Simulation summary

Q: What does HSE06 give for a Si-for-O substitution (site 1 of 2) in h-O3W (P6/mmm) (doped with 3.7% silicon) (remark: doubtful: the cell isn't fully relaxed)?
A: The computed maximum gap around the Fermi energy is 2.128 eV and the computed HOMO-LUMO energy gap ΔEHL is 0.000 eV.
Experiment gives O3W (hexagonal, P6/mmm) a band gap of 2.74 eV (nanostructure, UV-vis diffuse reflectance).

Task: estimate the HSE06 result for Cs2O3Sn2 (R-3m).
Answer: computed maximum gap around the Fermi energy 1.731 eV and computed HOMO-LUMO energy gap ΔEHL 1.731 eV

Task: estimate the HSE06 result for AlCuI4 (I-4).
Answer: computed maximum gap around the Fermi energy 3.996 eV and computed HOMO-LUMO energy gap ΔEHL 3.996 eV

Q: What does HISS give for Cl5Cs2IrO (Cmcm)?
A: The computed maximum gap around the Fermi energy is 3.558 eV, the computed HOMO-LUMO energy gap ΔEHL is 3.558 eV and the maximum site-projected spin moment is 0.879 μB.

Task: estimate the PBEsol result for a neutral P interstitial in B4PAs2Sb (Pmm2) (64-atom cell) (remark: doubtful: the moment doesn't fit the electron count, so bands are partly filled on this k-mesh).
Answer: computed maximum gap around the Fermi energy 0.617 eV and computed HOMO-LUMO energy gap ΔEHL 0.000 eV

Task: estimate the r²SCAN0 result for O substituting for Cl in CdSnSCl2 (Cmcm) (1 in 12) (remark: doubtful).
Answer: computed maximum gap around the Fermi energy 2.287 eV
Experimentally, undoped CdSnSCl2 (orthorhombic) has a band gap of 2.87 eV.

Task: estimate the optB88-vdW result for AlNbO6Sr2 (I4/m).
Answer: computed maximum gap around the Fermi energy 3.046 eV and computed HOMO-LUMO energy gap ΔEHL 3.046 eV

Task: estimate the DD-r²SCANH result for a Be-for-Mg substitution in C2Mg (P4_2/mnm) (doped with 12.5% beryllium) (remark: doubtful: the cell's symmetry or starting geometry may have kept it from a lower structure).
Answer: computed maximum gap around the Fermi energy 4.756 eV and computed HOMO-LUMO energy gap ΔEHL 4.756 eV

Q: What does BLYP give for Ba3Ga3Si2NbO14 (P321)?
A: The computed maximum gap around the Fermi energy is 3.557 eV and the computed HOMO-LUMO energy gap ΔEHL is 3.557 eV.

Q: What does HSE06+D3(BJ) give for a Bi-for-Hg substitution in montroydite (HgO) (doped with 6.25% bismuth)?
A: The computed maximum gap around the Fermi energy is 1.111 eV and the computed HOMO-LUMO energy gap ΔEHL is 0.000 eV.
Experiment gives undoped HgO (Pnma) a band gap of 2.15 eV (300 K).

Task: estimate the PBEsol result for CaLa2O6Zr (P2_1/c).
Answer: computed maximum gap around the Fermi energy 4.195 eV and computed HOMO-LUMO energy gap ΔEHL 4.195 eV

Q: What does HSE06 give for a Bi-for-Ta substitution in Ba4O9Ta2 (P6_3/m) (1 out of 4)?
A: The computed maximum gap around the Fermi energy is 4.005 eV and the computed HOMO-LUMO energy gap ΔEHL is 4.005 eV.

Q: What does PBEsol give for a neutral Sr vacancy in SrPb3S4 (Cmmm) (32-atom cell)?
A: The computed maximum gap around the Fermi energy is 0.616 eV and the computed HOMO-LUMO energy gap ΔEHL is 0.000 eV.

Q: What does HLE17 give for neutral O in an interstitial position in LaS4Tl5 (P-1) (30-site supercell)?
A: The computed maximum gap around the Fermi energy is 1.305 eV and the computed HOMO-LUMO energy gap ΔEHL is 1.305 eV.

Task: estimate the r²SCAN+rVV10 result for BrFSn (P2_1/m).
Answer: computed maximum gap around the Fermi energy 2.837 eV and computed HOMO-LUMO energy gap ΔEHL 2.837 eV

Q: What does HISS give for a neutral Se monovacancy (site 4 of 5) in a sheet of S5Se5Sn4Ti (30-site supercell)?
A: The computed maximum gap around the Fermi energy is 1.251 eV and the computed HOMO-LUMO energy gap ΔEHL is 1.251 eV.

Task: estimate the rMGGAC result for a Ba-for-Sr substitution in S2SnSr (Cm) (doped with 25% barium).
Answer: computed maximum gap around the Fermi energy 0.801 eV and computed HOMO-LUMO energy gap ΔEHL 0.801 eV

Q: What does HSE06+D3(BJ) give for a neutral S monovacancy (site 6 of 7) in Hf2S7SeZr2 (P3m1) (48-site supercell) (remark: doubtful: the moment doesn't fit the electron count, so bands are partly filled on this k-mesh)?
A: The computed maximum gap around the Fermi energy is 0.579 eV, the computed HOMO-LUMO energy gap ΔEHL is 0.000 eV, the net spin magnetisation per cell is 1.5 μB and the maximum site-projected spin moment is 0.190 μB.

Q: What does HSE06 give for a neutral Sr antisite on the Ba site in BaSiSr (Pnma) (24-site supercell)?
A: The computed maximum gap around the Fermi energy is 0.411 eV and the computed HOMO-LUMO energy gap ΔEHL is 0.411 eV.

Q: What does DD-r²SCANH give for a Te-for-Br substitution in BrF2Rb (P6_3/mmc) (1 out of 8)?
A: The computed maximum gap around the Fermi energy is 2.333 eV, the net spin magnetisation per cell is 1 μB and the maximum site-projected spin moment is 0.645 μB.

Q: What does RS-DDH give for Fe substituting for Be in zinc-blende BeSe (F-43m) (1 in 27) (remark: doubtful: differences from other cells or methods may come from unequal k-meshes, smearings or other settings)?
A: The computed maximum gap around the Fermi energy is 3.033 eV and the computed HOMO-LUMO energy gap ΔEHL is 3.033 eV.
In experiments on undoped BeSe (F-43m), the band gap is 4.0 eV.

Task: estimate the EV93 result for a Sn-for-Bi substitution in Al2BaBi2O7 (R32) (1 out of 8).
Answer: computed maximum gap around the Fermi energy 2.156 eV and computed HOMO-LUMO energy gap ΔEHL 1.100 eV

Q: What does HSE06 give for Ge2N8Si3Sn (R-3m)?
A: The computed maximum gap around the Fermi energy is 3.357 eV and the computed HOMO-LUMO energy gap ΔEHL is 3.357 eV.

Q: What does MS1 give for a Cd-for-Zr substitution in scheelite GeO4Zr (1 out of 4)?
A: The computed maximum gap around the Fermi energy is 3.894 eV and the computed HOMO-LUMO energy gap ΔEHL is 0.000 eV.